DFT results

[SG4] Cs2RbTcO4 (space group I-42m): calculated electronic band gap = 0.98 eV
[PBEsol] barium platinum germanide BaPtGe₃ (space group I4mm), (100) face, 4.6-Å-thick slab: calculated electronic band gap = 0.00 eV
[LDA] Ag₂HgGeTe₄ (space group I4̄): calculated electronic band gap = 0.00 eV
[HSE06] rubidium palladium selenide Rb₂PdSe₂ (space group Immm): calculated electronic band gap = 1.82 eV
[LDA+SOC] UWC2 (space group Pnma), (001) surface, 5.5 Å film: calculated electronic band gap = 0.00 eV
[HSE06] FeF₂ (iron(II) fluoride), slab model of the (001) surface, ~10 Å thick, outermost F replaced by Br: calculated electronic band gap = 3.12 eV
[HSE06] Ga-Sn-Bi compound Ga₂Sn₂Bi (space group P4/mbm): calculated electronic band gap = 0.00 eV
[HSE06] vanadium antimonide V₅Sb₄ (space group I4/m), (110) face, 6.9-Å-thick slab: calculated electronic band gap = 0.00 eV
[LDA] BaMgF₄ (barium magnesium fluoride) (space group Cmcm), (010) face, 14.4-Å-thick slab: calculated electronic band gap = 6.46 eV; vs observed: bulk BaMgF4 (Cmc21): optical gap 9.5 eV (absorption onset from transmission and excitation spectra)
[HSE06] Sc-Pt-Zn compound ScPt₅Zn₄ (space group P4/mmm), (110) face, 4.1-Å-thick slab: calculated electronic band gap = 0.00 eV
[r2SCAN] cesium lead bromide Cs₂PbBr₄ (space group C2/m), (100) face, 18.7-Å-thick slab: calculated electronic band gap = 3.26 eV
[HSE06] Sr-Pt-Au-Al compound Sr₂PtAuAl₁₂ (space group I4/mmm): calculated electronic band gap = 0.00 eV
[r2SCAN-L] hexagonal Ti₃Sn, (101̄1) face, 10.3-Å-thick slab: calculated electronic band gap = 0.00 eV
[HSE06] Ag-Cu compound Ag₃Cu₂ (space group R3̄m): calculated electronic band gap = 0.00 eV
[r2SCAN] niobium gallium carbide Nb₃Ga₂C (space group P4₁32), (001) face, 5.3-Å-thick slab: calculated electronic band gap = 0.00 eV
[BEEF-vdW] Co-Pt-Ni compound Co₂PtNi₄ (space group Imm2), (100) face, 3.8-Å-thick slab: calculated electronic band gap = 0.00 eV
[HSE06+D3(BJ)] tantalum molybdenum sulfide TaMo₄S₁₀ (space group Cm), freestanding sheet, 2L: calculated electronic band gap = 0.00 eV
[HSE06] Ir₄BiSb₃Se₄ (space group R3): calculated electronic band gap = 1.60 eV
[HISS] Ca3PdGa3Ge2 (space group P-62m), (10-10) surface, 6.0 Å film: calculated electronic band gap = 0.00 eV
[HSE06] Ti-Fe-Ir compound Ti₃FeIr₂ (space group P4/mmm), (101) face, 14.0-Å-thick slab: calculated electronic band gap = 0.00 eV
[N12] Ta-Co compound Ta₈Co (space group I4/mmm), (110) face, 20.3-Å-thick slab: calculated electronic band gap = 0.00 eV
[LDA] Ca3Ni4In4 (space group I-43m), (001) surface, 11.5 Å film: calculated electronic band gap = 0.00 eV
[HSE06] B₂CS (space group I4̄2d): calculated electronic band gap = 2.21 eV
[r2SCAN] titanium tungsten silicide Ti₂WSi₂, slab model of the (101) surface, thickness ≈ 11 Å, indices referred to the ordered cell, Zr substituted for the outermost Ti: calculated electronic band gap = 0.00 eV
[HSE06] Cu₂O (cuprous oxide) (space group P4₃2₁2), (101) face, 10.5-Å-thick slab (remark: doubtful: the cells may differ in a second way, such as a distortion that only some of them made, so their differences needn't come from the stated change): calculated electronic band gap = 1.44 eV; vs observed: bulk Cu2O (cuprite, Pn-3m): band gap 2.2 eV
[PBEsol] nickel titanium oxide NiTi₂O₅ (space group Cmcm), (001) face, 4.9-Å-thick slab: calculated electronic band gap = 0.57 eV
[r2SCAN+SOC] chromium tantalum carbide CrTaC₂ (space group P4/mmm), (110) face, 8.6-Å-thick slab: calculated electronic band gap = 0.00 eV
[r2SCAN+SOC] Cd3ZnS3Te (space group Cm): calculated electronic band gap = 0.66 eV
[LDA] molybdenum nickel silicide MoNiSi (space group Pnma): calculated electronic band gap = 0.00 eV
[HSE06] niobium molybdenum chromium nitride NbMo₂CrN₂ (space group P4mm) (remark: doubtful): calculated electronic band gap = 0.00 eV
[HSE12s] Fe-Rh-Ni compound FeRhNi₂ (space group I4/mmm), (100) face, 7.1-Å-thick slab: calculated electronic band gap = 0.00 eV
[HSE06] Y-Fe-Ir-Ga compound Y₂FeIrGa₄ (space group Amm2), (110) face, 8.9-Å-thick slab (remark: not the ground state): calculated electronic band gap = 0.00 eV